DFT results

Formula & Space group & System & measured & Method & Remark & Magnetization M [μB per atom] \\
\hline
Co$_{5}$Y$_{2}$As$_{2}$ & P4/mmm, #123 & on the lattice of Y2Co5P2 & - & MS-PBEl & - & 0.13 \\
ZnCoIr$_{2}$ & C2/m, #12 & spins parallel & - & DFT (LDA) & - & 0.14 \\
Al$_{2}$Ru$_{2}$Ce$_{2}$C & C2/m, #12 & -1.5% uniaxial strain along [100] & - & DFT (PBEsol) & - & 0.12 \\
Pt$_{3}$Co & C2/m, #12 & spins parallel & Co0.25Pt0.75 (Pm-3m): saturation moment per atom 0.7 μB & SOGGA11 & - & 0.67 \\
Mn$_{4}$Mg$_{2}$Se$_{4}$TeS & Cm, #8 & - & - & DFT (PBEsol) & - & 1.67 \\
Ba2Mg4CoPt & Amm2 & Amm2 order with 44% unlike pairs & - & DFT (PBEsol) & - & 0.01 \\
MnGaCu$_{2}$Se$_{4}$ & Aem2, #39 & - & - & SOGGA11 & not the ground state & 0.52 \\
V$_{2}$ZrTe$_{4}$ & Cm, #8 & - & - & DFT (PBEsol) & - & 0.01 \\
Al$_{5}$PtCo$_{2}$Ni$_{2}$ & C2/m, #12 & on the lattice of Ir2Co2PtAl5 & - & DFT (r2SCAN) & - & 0.23 \\
Cr$_{6}$La$_{6}$P$_{17}$ & Fmm2, #42 & - & - & DFT (PBE) & - & 0.00 \\
VHf$_{2}$Se$_{4}$Te$_{2}$ & Cm, #8 & - & - & MS-B86bl & - & 0.17 \\
MnNi3Pt & I4mm & on the lattice of MnNi3Co & - & DFT (PBEsol) & - & 0.53 \\
PtUAs$_{2}$ & P4/nmm, #129 & - & - & DFT (r2SCAN) & - & 0.47 \\
Co$_{3}$FeSc$_{2}$ & R-3m, #166 & -0.8% biaxial strain in the (0001) plane & - & DFT (r2SCAN) & - & 0.84 \\
Co4Rh & I4/m & - & - & vdW-DF2 & - & 1.53 \\
FeCo & C2/m, #12 & +3% biaxial strain in the (001) plane, other dimensions held & unstrained FeCo (ordered CsCl type, Pm-3m): saturation moment per atom 2.5 μB (298 K, atomically ordered, approximate value) & DFT (PBEsol) & doubtful & 0.95 \\